* magnesium zinc selenide MgZnSe2 (R-3m), (0001) biaxial strain, ε = +2%: PBEsol (remark: without LO-TO splitting) highest phonon wavenumber at q = 0 (without LO–TO splitting) 260 cm-1
* Sr2ScNbO6 (Fm-3m), on the lattice of Sr2AlNbO6: r2SCAN (remark: without LO-TO splitting) highest phonon wavenumber at q = 0 (without LO–TO splitting) 1006 cm-1
* Pb2SnSe2Te (P3m1): PBEsol (remark: without LO-TO splitting) highest phonon wavenumber at q = 0 (without LO–TO splitting) 148 cm-1
* InGa3PSb3 (P3m1): PBEsol (remark: without LO-TO splitting) highest phonon wavenumber at q = 0 (without LO–TO splitting) 311 cm-1
* GaAlIn2SbAs3 (Pmm2): PET-OMAD-S (machine-learned potential) (remark: without LO-TO splitting) highest phonon wavenumber at q = 0 (without LO–TO splitting) 325 cm-1
* alpha-SnS (Pnma), -2% uniaxial strain along [001]: PBEsol (remark: doubtful: it relaxed to a cell whose proportions differ from the given one's by over 8%; without LO-TO splitting) highest phonon wavenumber at q = 0 (without LO–TO splitting) 275 cm-1
* zinc gallium aluminum oxide Zn2Ga3AlO8 (R-3m), (0001) biaxial strain, ε = -3%: r2SCAN (remark: without LO-TO splitting) highest phonon wavenumber at q = 0 (without LO–TO splitting) 767 cm-1
* calcium nitride bromide (R-3m): PBEsol (remark: without LO-TO splitting) highest phonon wavenumber at q = 0 (without LO–TO splitting) 412 cm-1
* Ga3AsSb2 (P-4m2): r2SCAN (remark: without LO-TO splitting) highest phonon wavenumber at q = 0 (without LO–TO splitting) 252 cm-1
* CsCl-type LuZn: HSE06 (remark: without LO-TO splitting) highest phonon wavenumber at q = 0 (without LO–TO splitting) 141 cm-1
* hafnium ruthenium titanium nitride HfRuTi2N2 (Pm): PBEsol (remark: without LO-TO splitting) highest phonon wavenumber at q = 0 (without LO–TO splitting) 594 cm-1
* LaIrAl3 (I4mm), on the lattice of LaIrGa3: PBEsol (remark: without LO-TO splitting) highest phonon wavenumber at q = 0 (without LO–TO splitting) 368 cm-1
* alpha-silicon nitride: r2SCAN (remark: without LO-TO splitting) highest phonon wavenumber at q = 0 (without LO–TO splitting) 1037 cm-1 [measured: highest zone-centre phonon 1034 cm⁻¹ (powder, Raman spectroscopy at room temperature)]
* Ti2GeC MAX phase (P63/mmc): r2SCAN (remark: without LO-TO splitting) highest phonon wavenumber at q = 0 (without LO–TO splitting) 627 cm-1
* mercury zinc selenide Hg3ZnSe4 (I-42m): PBEsol (remark: without LO-TO splitting) highest phonon wavenumber at q = 0 (without LO–TO splitting) 204 cm-1
* HZO (I-4m2), P = 7.5 GPa: r2SCAN (remark: without LO-TO splitting) highest phonon wavenumber at q = 0 (without LO–TO splitting) 683 cm-1